Calculations on Cu2MgSiS4 in Pmn2_1, No. 31 with DFT-HSE06 yield a computed minimum vertical gap between the valence and conduction bands of 3.06 eV. Measurements on it find an optical gap of 3.2 eV (at an unstated temperature, by diffuse reflectance).
Calculations on Cu6Sn5 in C2/c, No. 15 with DFT-r2SCAN yield a lattice parameter a of 10.985 angstrom, a lattice parameter b of 7.275 angstrom, a cell parameter along the c axis of 9.833 angstrom and a lattice angle β of 98.59 °. In experiments on it, a = 11.022, b = 7.282, c = 9.827 Å (on the paper's own axes).
With DFT-PBEsol, we obtain for LiNiPO4 in Pnma (remark: without LO-TO splitting) a top zone-centre optical mode of 1085 cm⁻¹.
Calculations on empressite (AgTe) with DFT-PBEsol yield a lattice parameter a of 19.543 angstrom, a lattice parameter b of 8.862 angstrom and a cell parameter along the c axis of 4.642 angstrom. When AgTe (Pnma) is measured, a = 20.1, b = 8.882, c = 4.614 Å (diffraction, on the paper's own axes).
With PBE+D3, we obtain for BaHo2ZnO5 in Pnma, No. 62 a static relative permittivity of 20. In experiments on it, the static permittivity is 17.2 (ceramic, at 9.8 GHz).
With revTPSS, we obtain for Ni2MnIn in Fm-3m, No. 225 a lattice parameter a of 5.959 angstrom. Experiment gives it a = 6.069 Å (L21, 298 K).
Calculations on YNi2B2C (yttrium nickel borocarbide) in I4/mmm, No. 139 with BLYP yield a longitudinal sound speed of 6.57 km/s, a shear wave velocity of 3.38 km/s and a θD of 499 K. Experiment gives it a Debye temperature of 533 K (single crystal, calorimetric, relaxation calorimetry).
Calculations on hcp Sc in P63/mmc with vdW-DF2 yield a net magnetization of 0.0 Bohr magnetons per atom.